DFT results

Task: estimate the DFT-HSE06 result for TaCo2Al (Fm-3m) (-2.25% uniaxial strain along [110]) (remark: without LO-TO splitting).
Answer: top zone-centre optical mode 340 1/cm

Task: estimate the r²SCAN+D3(BJ) result for AlYSi (Cmcm, No. 63).
Answer: average volume per atom 21.6 A^3/atom
Experimentally, it has a volume of 19.57 Å³/atom (diffraction).

Task: estimate the DFT-PBEsol result for AlGe3C3N (Pm, No. 6).
Answer: incompressibility 186 GPa

Task: estimate the DFT-PBEsol result for Al3P2As (P63mc).
Answer: shear sound speed (polycrystalline) 3.847 km s⁻¹ and Debye temperature from elastic constants 460.9 K

Task: estimate the DFT-HSE06 result for Mg2ScPd2 (C2/m).
Answer: minimum optical phonon frequency ω_min at the Γ point (imaginary modes negative) 82.75 1/cm

Q: What does DFT-PBEsol give for PtNiPd4Ru2Ge4 (I-42m, No. 121)?
A: The incompressibility is 180 GPa.

Q: What does SOGGA give for InSc2BN4 (Pm, No. 6)?
A: The average volume per atom is 12.1 A^3/atom.

Q: What does HSEsol give for PdSi2 (I4/mcm) (on the lattice of CoSi2) (remark: without LO-TO splitting)?
A: The top zone-centre optical mode is 568 1/cm.

Q: What does DFT-PBEsol give for AlB2N3 (I-4m2) (+1% biaxial strain in the (001) plane, other dimensions held)?
A: The theoretical band gap E_g is 3.08 eV.

Task: estimate the PET-OMat-S (machine-learned potential) result for Ni2FeMgC (P4/mmm, No. 123) (remark: without LO-TO splitting).
Answer: top zone-centre optical mode 628 1/cm

Q: What does DFT-PBEsol give for MnP-type VS (under biaxial strain of +1% in the (001) plane)?
A: The mean density of states in a window of roughly ±0.2 eV centred on E_F is 0.911 states/eV per atom, the elastic strain energy is 2.218 meV per atom and the average in-plane stress (tensile positive) is 2.717 GPa.

Task: estimate the DFT-PBEsol result for SnZr2Zn (I4/mmm, No. 139) (remark: without LO-TO splitting).
Answer: top zone-centre optical mode 219 1/cm

Task: estimate the DFT-PBEsol result for Mo2Zr5 (I4/mmm, No. 139).
Answer: mean density of states in a window of roughly ±0.2 eV centred on E_F 1.553 states/eV per atom

Q: What does DFT (LDA) give for hexagonal CoS (remark: without LO-TO splitting)?
A: The top zone-centre optical mode is 329 1/cm.

Q: What does rVV10 give for Al4PtIr3 (P4/mmm, No. 123) (remark: doubtful: it includes the strain energy of another functional's geometry)?
A: The E_f is -0.88 eV/atom.

Q: What does DFT-PBEsol give for HgGa4Bi4Te (R3m) (on the lattice of HgGa4Sb4Te)?
A: The minimum optical phonon frequency ω_min at the Γ point (imaginary modes negative) is 13.13 1/cm.